Calculated properties

Formula, Space group, System, Functional, Magnetic moment [μB per atom], experimental value
La2TiMnS6, Fm-3m, -, DFT (PBEsol), 0.28, -
SrEu, Cmmm, -, PBE+D3(BJ)+U, 0.00, -
Sn₂Co₄Lu, "P4₂/mnm, No. 136", -, DFT (PBE), 0.76, -
FePd₂Co, "P4/mmm, No. 123", -, DFT (PBE), 1.39, -
NiPt₂CoFe₄, "Amm2, No. 38", under +3.6% shear between [001] and [010], DFT (PBEsol), 1.68, -
Mn3CoCu2Al6, P4/mmm, -, DFT (PBEsol), 0.51, -
TiTaO4, I-4m2, -, PW91, 0.13, -
CrSBr, "Pmmn, No. 59", -, PBE+D2, 1.00, "saturation moment per atom 0.9167 μB (orthorhombic layered van der Waals, single crystal, in a saturating field, magnetization)"
Nb₄Fe₃O₁₂F₂, "R3̄m, No. 166", -, r2SCAN meta-GGA, 0.57, -
MnBiO₂S, "Fmm2, No. 42", -, rev-vdW-DF2, 0.00, -
W₂CoMnO₈, "P2, No. 3", "under uniaxial strain of -2.25% in the [001] direction, other dimensions fixed", DFT (PBEsol), 0.63, -
α-MnTe, -, -3% equibiaxial strain in (0001), HSE06 hybrid DFT, 0.00, -
spinel Ni₂ZnO₄, -, -, DFT (PBEsol), 0.29, -
Cr₂VTa₄N₇, "C2/m, No. 12", -, r2SCAN meta-GGA, 0.46, -
CoMnO2, R-3m, -, LAK, 0.50, -
cubic RuSrO₃, "Pm3̄m, No. 221", -, DFT (PBEsol), 0.28, RuSrO3 (Pnma): saturation moment per atom 0.32 μB